Ti3GeC2 [P63/mmc] by r²SCAN -> formation energy from the elements -0.95 eV per atom
(Ta<sub>x</sub>V<sub>1−x</sub>)<sub>2</sub>C (x = 0.238) [P-3m1], randomly substituted solid solution by r²SCAN -> formation energy from the elements -0.55 eV per atom
skutterudite LaRu<sub>4</sub>P<sub>12</sub> by r²SCAN -> formation energy from the elements -0.77 eV per atom
SrGeOSe2 [P212121] by r²SCAN -> formation energy from the elements -1.64 eV per atom
(Bi<sub>x</sub>Sb<sub>1−x</sub>)<sub>2</sub>MgO<sub>6</sub> (x = 0.25) [P4<sub>2</sub>/mnm], randomly substituted solid solution by r²SCAN -> formation energy from the elements -1.81 eV per atom
MoCr<sub>2</sub>MnAl<sub>2</sub> [P4mm] by r²SCAN -> formation energy from the elements -0.12 eV per atom
NbV<sub>2</sub>O<sub>7</sub> [Pa-3] by r2SCAN+U -> formation energy from the elements -2.56 eV per atom
Sr<sub>4</sub>Ir<sub>0.5</sub>Rh<sub>0.5</sub>O<sub>6</sub> [R-3c], randomly substituted solid solution by r²SCAN -> formation energy from the elements -2.51 eV per atom
Co2FeAl [Fm-3m] by r²SCAN -> formation energy from the elements -0.39 eV per atom; vs observed: Co2FeAl (alloy, Pm-3m): formation enthalpy = -90 kJ/mol (298 K, high-temperature direct synthesis calorimetry)
Pd<sub>5</sub>SnSe<sub>2</sub> [I4/mmm] by r2SCAN+rVV10 -> formation energy from the elements -0.42 eV per atom
GaSb<sub>1−x</sub>As<sub>x</sub> (x = 0.889) [F-43m], randomly substituted solid solution by r2SCAN+rVV10 -> formation energy from the elements -0.40 eV per atom
TiNiBe4 [F-43m] by r²SCAN -> formation energy from the elements -0.26 eV per atom
Pb<sub>5</sub>Ti<sub>5</sub>O<sub>14</sub> [P1] by r²SCAN -> formation energy from the elements -2.43 eV per atom
YOF [Pnma] by r²SCAN -> formation energy from the elements -4.20 eV per atom; vs observed: YOF (R-3m): formation enthalpy = -1235 kJ/mol, or -4.266 eV/atom (powder, 298 K, oxide melt drop solution calorimetry)
tetragonal trirutile CrTa<sub>2</sub>O<sub>6</sub> by r²SCAN -> formation energy from the elements -2.85 eV per atom
NaGa(NH<sub>2</sub>)<sub>4</sub> [P2<sub>1</sub>/c] by r2SCAN+rVV10 -> formation energy from the elements -0.43 eV per atom
Co<sub>2</sub>SeS [P2] by r2SCAN+rVV10 -> formation energy from the elements -0.27 eV per atom
rosiaite-type CaSb<sub>2</sub>O<sub>6</sub> by r²SCAN -> formation energy from the elements -2.07 eV per atom
Bi2Te2Se0.733S0.267 [R-3m], random alloy by r2SCAN+rVV10 -> formation energy from the elements -0.34 eV per atom
SnNbS<sub>2</sub> [P6<sub>3</sub>/mmc] by r²SCAN -> formation energy from the elements -0.98 eV per atom
Cu<sub>12</sub>Sb<sub>4</sub>S<sub>13</sub> tetrahedrite by r²SCAN -> formation energy from the elements -0.31 eV per atom; vs observed: formation enthalpy = -929 kJ/mol (at 298 K, by electromotive force measurements)
TlGa<sub>2</sub>PaCl<sub>8</sub> [P2/m] by r2SCAN+rVV10 -> formation energy from the elements -1.52 eV per atom
BaSrAu [C2/m] by r2SCAN+rVV10 -> formation energy from the elements -0.52 eV per atom
(La<sub>x</sub>Lu<sub>1−x</sub>)<sub>2</sub>O<sub>3</sub> (x = 0.75) [Ia-3], randomly substituted solid solution by r²SCAN -> formation energy from the elements -3.69 eV per atom
Mg<sub>x</sub>Ca<sub>1−x</sub>CN<sub>2</sub> (x = 0.233) [R-3m], randomly substituted solid solution by r²SCAN -> formation energy from the elements -0.95 eV per atom
LaV<sub>x</sub>Sc<sub>1−x</sub>O<sub>3</sub> (x = 0.5) [Pnma], randomly substituted solid solution by r2SCAN+U -> formation energy from the elements -3.59 eV per atom
Ca<sub>4</sub>BiSbO [I4/mmm], randomly substituted solid solution by r2SCAN+rVV10 -> formation energy from the elements -1.82 eV per atom
Sr<sub>3</sub>NiRhO<sub>6</sub> [R-3c] by r2SCAN+U -> formation energy from the elements -2.25 eV per atom
Ti<sub>1.25</sub>Sc<sub>3.75</sub>Ge<sub>4</sub> [Pnma], randomly substituted solid solution by r²SCAN (remark: The cell didn't keep the structure that is given, since it was strained by 7%, so its values are those of a distorted form) -> formation energy from the elements -0.86 eV per atom
La3Se4 [I-43d] by r2SCAN+rVV10 -> formation energy from the elements -2.33 eV per atom; vs observed: formation enthalpy = -1340 kJ/mol (298 K)
Mn<sub>3</sub>O<sub>5</sub> [P-1] by r2SCAN+U -> formation energy from the elements -1.91 eV per atom
BaSr<sub>3</sub>Pd [Cmc2<sub>1</sub>] by r2SCAN+rVV10 -> formation energy from the elements -0.27 eV per atom